Simulation summary

Mg<sub>2</sub>O<sub>3</sub>Zn (space group P3m1, #156), -0.8% biaxial strain in the (0001) plane by rigid-ion Morse (force field) => volume 11.9 Å³ per atom
KO<sub>2</sub>SV (space group P4mm, #99) by GGA-PBEsol => volume 16.7 Å³ per atom
GeSe<sub>6</sub>Sn<sub>2</sub> (space group C2/m, #12), +1.2% biaxial strain in the (001) plane by PBE+D3(BJ) => volume 25.0 Å³ per atom
TiVSi4 (space group Amm2), -1.5% uniaxial strain along [001] by PET-OMat-S (machine-learned potential) => volume 13.6 Å³ per atom
BaMgNa<sub>2</sub>O<sub>8</sub>P<sub>2</sub> (space group P-3, #147), -1.5% biaxial strain in the (0001) plane by GGA-PBE => volume 12.3 Å³ per atom; vs measured: unstrained BaMgNa2O8P2 (P-3): volume 12.17 Å³/atom (diffraction)
Ni2Fe2N (space group P4/mmm) by r²SCAN => volume 10.5 Å³ per atom
IrCo3Si4 (space group R3), +2% uniaxial strain along [0001] by SevenNet-0 (machine-learned potential) => volume 11.7 Å³ per atom
I<sub>2</sub>Se (space group P4<sub>2</sub>/mnm, #136) by MACE-MPA-0+D3(BJ) (machine-learned potential) => volume 40.6 Å³ per atom
ordered W<sub>0.5</sub>Mo<sub>0.5</sub>SSe (space group P3m1, #156) by PET-OMat-S+D3(BJ) (machine-learned potential) => volume 18.6 Å³ per atom
Cu<sub>3</sub>Se<sub>2</sub> (space group Cmm2, #35), -1.2% biaxial strain in the (001) plane by vdW-DF-C09 => volume 17.3 Å³ per atom; vs measured: unstrained Cu3Se2 (P-421m): volume 17.56 Å³/atom (diffraction)
OSTa (space group Pmn2<sub>1</sub>, #31), at 1.5 GPa by GGA-PBE => volume 15.5 Å³ per atom
GeO<sub>6</sub>Si<sub>2</sub> (space group C2, #5), +0.8% uniaxial strain along [001] by rigid-ion Morse (force field) => volume 13.8 Å³ per atom
Co<sub>2</sub>S<sub>6</sub>Ta<sub>9</sub> (space group P-62m, #189), -0.75% biaxial strain in the (0001) plane by GGA-PBE => volume 17.9 Å³ per atom
tetragonal LaOF (space group P4/nmm) by PBE+D3 => volume 16.2 Å³ per atom; vs measured: volume 16.32 Å³/atom (diffraction)
CuGe<sub>2</sub>HfO<sub>5</sub> (space group P3m1, #156) by rVV10 => volume 15.0 Å³ per atom
Au3AgSn4 (space group R3), +1% biaxial strain in the (0001) plane by PET-OMAD-S (machine-learned potential) => volume 21.2 Å³ per atom
TaAs (space group P-6m2) by GGA-PBE => volume 17.6 Å³ per atom
PbSeTeZn (space group R3m, #160) by GGA-PBEsol => volume 32.2 Å³ per atom
Cl<sub>8</sub>Na<sub>2</sub>V<sub>3</sub> (space group R-3m, #166) by SevenNet-0 (machine-learned potential) (remark: not the ground state) => volume 24.1 Å³ per atom
GeSi<sub>4</sub>Sn (space group Cm, #8), +2.4% uniaxial strain along [100] by MACE-MPA-0 (machine-learned potential) => volume 25.1 Å³ per atom
wurtzite CdS (space group P6<sub>3</sub>mc, #186) by PBEsol+D3(BJ) => volume 23.8 Å³ per atom; vs measured: volume 25.12 Å³/atom (diffraction)
AuLiMgSn (space group F-43m, #216) by r²SCAN => volume 18.2 Å³ per atom; vs measured: volume 16.89 Å³/atom (diffraction)
ordered HfS<sub>0.5</sub>Se<sub>0.5</sub>Te (space group P3m1, #156) by PBE+D3(BJ) => volume 25.7 Å³ per atom
PPd<sub>3</sub> (space group I-4, #82) by PET-OMat-S (machine-learned potential) => volume 14.6 Å³ per atom; vs measured: PPd3 (Pnma): volume 14.35 Å³/atom (diffraction)
S<sub>8</sub>Sn<sub>3</sub>Zr (space group R-3m, #166) by GGA-PBE => volume 24.5 Å³ per atom
CuIn<sub>2</sub>PS<sub>2</sub> (space group I-4m2, #119), at 3 GPa by GGA-PBEsol => volume 21.5 Å³ per atom
cubic perovskite O<sub>3</sub>SrTi by r²SCAN => volume 12.0 Å³ per atom; vs measured: volume 11.91 Å³/atom (diffraction)
InAl3P2As2 (space group Pmm2), -1.6% uniaxial strain along [100] by MACE-MPA-0 (machine-learned potential) => volume 23.2 Å³ per atom
CdSnMg2O4 (space group Imm2) by MACE-MPA-0 (machine-learned potential) => volume 16.4 Å³ per atom
N<sub>3</sub>Ti<sub>2</sub>Zr (space group P-3m1, #164), P-3m1 order with 33% unlike pairs by vdW-DF-cx => volume 10.3 Å³ per atom
GeN<sub>4</sub>Si<sub>2</sub> (space group Pm, #6), -2% biaxial strain in the (001) plane by GFN1-xTB (tight binding) => volume 11.5 Å³ per atom
BiN<sub>2</sub>Th<sub>2</sub> (space group I4/mmm, #139), at 2 GPa by GGA-PBEsol => volume 22.0 Å³ per atom; vs measured: BiN2Th2 (I4/mmm) at ambient pressure: volume 22.62 Å³/atom (diffraction)